Computed values

When hexagonal Ti3Co3GeSi2 [P-62m] is calculated with DFT (LDA), the D(E) averaged from about 0.4 eV below to about 0.4 eV above E_F is 0.725 states/eV per atom.
When a wurtzite GaAs(10-10) slab (t_film = 3.5 Å) is calculated with HSE06@PBE, the computed E_g^dir is 2.544 eV. Experiment gives bulk GaAs (zincblende, F-43m) a band gap of 1.42 eV (300 K, spectroscopic ellipsometry).